| compound | symmetry | system | expt. | functional | calculated energy band gap [eV] |
|---|---|---|---|---|---|
| Sc4ZrPd5 | P4/mmm | (110) surface, 9.1 Å film | - | mTASK | 0.00 |
| BaCaCdAsBi | Cmc21 | - | - | HSE06 | 0.81 |
| PbSnTe₂ | Amm2 | 2D slab, 3 layers | - | HSE06@PBE | 0.60 |
| La₄SrTe₅ | I4/mmm | (100) face, 9.1 Å film | - | HSE06 | 0.00 |
| PbPdYb | P6̄2m | (101̄0) face, 13.5 Å film | - | PBEsol | 0.00 |
| Al₅CoRh₄ | P4/mmm | (110) face, 8.3 Å film | - | r2SCAN | 0.00 |
| O₆SbSr₂Y | R3̄ | - | - | HISS | 6.82 |
| GePt₂SrZn | - | slab cut parallel to the (100) plane, about 9 Å thick (on the ordered crystal's own axes), with Ir for the outermost Pt | - | PBEsol | 0.00 |
| Pd4AuSn | C2/m | - | - | HISS | 0.00 |
| CN₂Zn | R3̄m | (112̄0) face, 9.7 Å film | bulk CN2Zn (I-42d): band gap 4.32 eV (indirect gap) | HSE06 | 3.24 |
| AlIn₃N₃P | P3m1 | (112̄0) face, 7.1 Å film | - | HSE12 | 1.51 |
| ScAgF4 | P21/c | - | - | HISS | 5.20 |
| AgAu | P3̄m1 | - | - | r2SCAN | 0.00 |
| Ga₂IrTi₅ | I4/mmm | (100) face, 11.3 Å film | - | HSE06 | 0.00 |
| Cl₆Cu₂Te | R3̄ | 2D slab, 2 layers | - | HSE06+D3 | 2.88 |
| CoPt2Pd | R-3m | (11-20) surface, 6.8 Å film | - | HSE06 | 0.00 |
| NbRh₃ | Pm3̄m | (111) face, 6.7 Å film | - | r2SCAN+SOC | 0.00 |
| Ni₆Sc₂Si | C2/m | - | - | HSE06 | 0.00 |
| In2Al | C2/c | (001) surface, 13.3 Å film | - | PBEsol+D3(BJ) | 0.00 |
| P₂S₃ | Pmn2₁ | 2D slab, 3 layers | - | r2SCAN | 2.67 |
| ordered ScP₀.₅Sb₀.₅ | P4/mmm | - | - | mBEEF | 0.00 |
| AuBr₃K | C2/m | - | - | optB88-vdW | 0.65 |
| Cu₂S₄V | P4̄2m | - | - | vdW-DF | 0.00 |
| ordered TiNiGe₀.₅Si₀.₅ | Pmc2₁ | - | - | r2SCAN | 0.00 |